Calculated properties

HSE12s run on O3SrTi(010) slab in P2_1/m, no. 11, 5.8 Å film finished: computed direct band gap = 5.210 eV [lab value: bulk O3SrTi (cubic perovskite): smallest direct gap = 3.75 eV (Γ-Γ)]
DFT-HSE06 run on Mg6NSi2(111) slab in Fm-3m, no. 225, 9.8 Å film finished: computed direct band gap = 0.790 eV
HISS run on CsGaHg2Se4(001) slab in I222, no. 23, 9.1 Å film finished: computed direct band gap = 3.141 eV
DFT-HSE06 run on AgAsLi2S4(100) slab in I-42m, no. 121, 8.3 Å film finished: computed direct band gap = 1.973 eV
HSE12 run on ordered Mg0.2Cd0.8O(001) slab in I4/m, no. 87, 4.6 Å film finished: computed direct band gap = 2.749 eV
DFT-PBEsol run on ordered Sn0.25Ge0.75S0.5Se0.5(11-20) slab in R3m, no. 160, 5.9 Å film finished: computed direct band gap = 0.680 eV
SOGGA run on SrThCl6 in R-3, (10-10) surface, 9.8 Å film finished: computed direct band gap = 2.619 eV
DFT-HSE06 run on LaInO3 in P63/mmc finished: computed direct band gap = 3.977 eV
HSEsol run on NiO2 in P6_3mc, no. 186, isolated sheet, 3 layers finished: computed direct band gap = 2.861 eV
r2SCAN+D3(BJ)-ATM run on MgCuP in P63mc, (11-20) surface, 11.8 Å film (remark: doubtful: the cells may differ in a second way, such as a distortion that only some of them made, so their differences needn't come from the stated change) finished: computed direct band gap = 0.996 eV
rSCAN run on Bi2Sb2Te3(11-20) slab in R-3m, no. 166, 8.7 Å film finished: computed direct band gap = 0.469 eV
HSE06+D3 run on ordered HfS0.5Se1.5 in P2/m, no. 10, isolated sheet, 2 layers finished: computed direct band gap = 1.357 eV, orientationally averaged effective hole mass (harmonic average) = 0.202 m0 [lab value: bulk HfS0.5Se1.5 (alloy, P-3m1): band gap = 1.35 eV (300 K, optical absorption edge)]
DFT-HSE06 run on LuBiO4 in C2/c, (010) surface, 10.9 Å film finished: computed direct band gap = 2.561 eV
DFT-HSE06 run on CdO(0001) slab in P6_3/m, no. 176, 3.7 Å film finished: computed direct band gap = 3.065 eV [lab value: CdO (Fm-3m): smallest direct gap = 2.26 eV (polycrystal, optical, degenerate n-type, annealed at 900 C, Burstein shifted, photocurrent spectroscopy)]
HISS run on ordered GaP0.6As0.4(100) slab in Imm2, no. 44, 5.9 Å film finished: computed direct band gap = 1.478 eV [lab value: GaP0.6As0.4 (alloy, F-43m): smallest direct gap = 2.16 eV (polycrystal, 1e+17 carriers per cm³, 300 K, electroreflectance)]
DFT (LDA) run on CdSn4Se5 in I4/m, (100) surface, 9.3 Å film finished: computed direct band gap = 0.839 eV
DFT-HSE06 run on MoN2Zn(11-20) slab in P6_3/mmc, no. 194, 5.8 Å film finished: computed direct band gap = 0.857 eV
HSE12s run on O5RbSr2Ta in Immm, no. 71 finished: computed direct band gap = 5.264 eV
DFT-PBEsol run on LiNa3O5W(001) slab in P-1, no. 2, 14.1 Å film finished: computed direct band gap = 3.506 eV
rVV10 run on ordered Sn0.2Ge0.8Te(010) slab in Cm, no. 8, 4.2 Å film finished: computed direct band gap = 0.392 eV
DFT-HSE06 run on Cu2S3Zr(001) slab in C2/m, no. 12, 6.4 Å film finished: computed direct band gap = 1.432 eV
DFT-HSE06 run on SrS3 in Aea2, (010) surface, 4.0 Å film finished: computed direct band gap = 2.576 eV
DFT-HSE06 run on TaSiC2 in Cm, (010) surface, 6.5 Å film (remark: doubtful) finished: computed direct band gap = 0.536 eV
DFT-PBEsol run on CuOSSc in R-3m, no. 166 finished: computed direct band gap = 1.614 eV
DFT-r2SCAN run on LaZnSi in I-4m2, (100) surface, 4.2 Å film (remark: doubtful: the gap is so narrow that the bands may be crossed or inverted) finished: computed direct band gap = 0.331 eV
HISS run on ordered InSe0.5S0.5 in P6_3mc, no. 186, isolated sheet, 1 layer finished: computed direct band gap = 2.971 eV, orientationally averaged effective hole mass (harmonic average) = 4.061 m0
DFT (LDA) run on InSSbSn(11-20) slab in R3m, no. 160, 4.8 Å film finished: computed direct band gap = 1.381 eV
rVV10 run on Se8Sn3Te in R-3m, no. 166, isolated sheet, 2 layers (remark: doubtful: the gap is so narrow that the bands may be crossed or inverted) finished: computed direct band gap = 0.491 eV
DFT-HSE06 run on F6PdSr(11-20) slab in R-3m, no. 166, 3.6 Å film finished: computed direct band gap = 4.493 eV
WC run on AsF6K(11-20) slab in R-3m, no. 166, 7.5 Å film finished: computed direct band gap = 4.709 eV
rev-vdW-DF2 run on RbLiTeCl6 in P312, (11-20) surface, 9.9 Å film finished: computed direct band gap = 1.806 eV
DFT-PBEsol run on Cu2SnSSe2 in Cmc21, (110) surface, 17.6 Å film finished: computed direct band gap = 0.167 eV